Computed values

According to GGA-PBE, TaRe (space group Cmmm) has a density of states within about 0.2 eV of the Fermi level of 0.519 states/eV per atom and a mean Fermi velocity of 6.725 10⁵ m/s. At the GGA-PBEsol level, Fe5Co2Pd2Ni (space group Amm2) shows a lattice constant a of 2.687 Å, a lattice constant b of 4.141 Å, a lattice constant c of 21.43 Å, a density of 9.311 g/cm³ and a mean distance to the nearest neighbour of 2.427 Å. According to GGA-PBEsol, ordered Ge1.5Si1.5N4 (space group P-6) (-0.8% biaxial strain in the (0001) plane) has a volume of 11 Å³/atom. At the GGA-PBEsol level, Cu3Bi (space group Fm-3m) (remark: without LO-TO splitting) shows a highest zone-center phonon frequency of 133 cm-1. At the DFT-LDA level, Janus SnSSe (space group P3m1) (P3m1 order with 50% unlike pairs) shows a volume of 23 Å³/atom. According to rev-vdW-DF2, hexagonal graphite (carbon) (+1% biaxial strain in the (0001) plane) has a lattice constant a of 2.490 Å, a lattice constant c of 6.652 Å, a density of 2.233 g/cm³, a mean distance to the nearest neighbour of 1.438 Å, a shortest distance from C to its first shell of neighbours of 1.438 Å and a longest distance from C to its first shell of neighbours of 1.438 Å. When unstrained C (graphite, P63/mmc) is measured, a = 2.46, c = 6.7 Å (300 K). When unstrained C (hexagonal diamond (lonsdaleite, 2H), P63/mmc) is measured, the density is 3.52 g/cm³ (theoretical density from lattice constants). According to PET-OMat-S (machine-learned potential), WNiP2 (space group P-3m1) has an elastic constant C44 of 134.0 GPa, a Poisson's ratio (Hill average) of 0.279, a longitudinal speed of sound in a polycrystal of 5.820 km/s, a transverse speed of sound in a polycrystal of 3.225 km/s and an elastic Debye temperature of 447.5 K. At the PW91 level, orthorhombic barium metaplumbate (started as Imma) (remark: doubtful: it includes the strain energy of another functional's geometry) shows a formation energy of -1.7 eV/atom. According to GFN1-xTB (tight binding), Al6PAs5 (space group Pm) has a shear modulus (Hill average) of 29.36 GPa, a Young's modulus (Hill average) of 77.03 GPa, a Poisson's ratio (Hill average) of 0.312, a Vickers hardness (empirical estimate) of 4.433 GPa, a longitudinal speed of sound in a polycrystal of 5.435 km/s and a transverse speed of sound in a polycrystal of 2.841 km/s. According to mBJ, cubic perovskite strontium stannate (at 7.5 GPa) has a calculated band gap of 3.4 eV. In the lab, SrSnO3 (Pnma) at ambient pressure shows a band gap of 3.9 eV (powder, 295 K, UV-Vis-NIR reflectance). At the rev-vdW-DF2 level, tetragonal tungsten disilicide (-3% uniaxial strain along [100], other dimensions held) shows a density of states within about 0.2 eV of the Fermi level of 0.113 states/eV per atom, an energy relative to the unstrained cell of 17.14 meV/atom and a uniaxial stress, positive in tension of -13.75 GPa. According to PET-OMAD-S+D3(BJ) (machine-learned potential), InGaN2 (space group P3m1) (+2.4% uniaxial strain along [0001], other dimensions held) has a lowest optical phonon at the zone centre (negative if imaginary) of 101.3 cm⁻¹. At the SevenNet-l3i5 (machine-learned potential) level, NaSb (space group P4/mmm) (on the lattice of NaBi) shows a lowest optical phonon at the zone centre (negative if imaginary) of 70.26 cm⁻¹. According to GGA-PBEsol, B2 ErZn (space group Pm-3m) (+1% uniaxial strain along [110]) has a net magnetic moment of 1.2 μB/atom. At the GW (G0W0 from PBE) level, ordered In0.5Ga0.5Se (space group P-6m2) (+1.6% biaxial strain in the (0001) plane) shows a calculated band gap of 1.0 eV. According to r²SCAN, Be2ZnF6 (space group C222) (+2.4% biaxial strain in the (001) plane) has a hole mass (harmonic mean over directions) of 4.292 m_e, an energy relative to the unstrained cell of 1.828 meV/atom and a mean in-plane stress, positive in tension of 0.996 GPa. At the DFT-LDA level, MgGeN2 (magnesium germanium nitride) (space group P3m1) (remark: doubtful) shows a hole mass (harmonic mean over directions) of 0.503 m_e. According to DFT-LDA, Ge (germanium) (space group P43212) has a shear modulus (Hill average) of 52.94 GPa, a Young's modulus (Hill average) of 125.0 GPa, an elastic constant C11 of 166.8 GPa, an elastic constant C12 of 22.69 GPa and an elastic constant C13 of 31.87 GPa. In experiments on Ge (Fd-3m), the Young's modulus is 128 GPa. In experiments on Ge (cubic, Fd-3m), the shear modulus is 53.82 GPa (298 K). At the HSEsol level, RbBiTe2 (space group P63/mmc) shows a calculated band gap of 1.5 eV. According to GGA-PBE, TiMoN2 (space group P-6m2) (+1% uniaxial strain along [0001]) has a mean transverse strain of -0.266 %. According to EAM (force field), Fe2Co2PdNi (space group P4/mmm) has a volume of 12 Å³/atom. According to DFT-LDA, a sheet of SnSe (tin selenide) (+1.2% biaxial strain in its plane) has an ionization energy of 4.6 eV. According to GW (G0W0 from PBE), Nowotny–Juza lithium zinc phosphide (+2% biaxial strain in the (001) plane) has a calculated smallest direct gap of 1.946 eV. At the DFT-LDA level, GaP (gallium phosphide) (space group R-3m) shows a calculated band gap of 0.7 eV. As measured, GaP (phase not stated) has a band gap of 2.24 eV (indirect, approximate).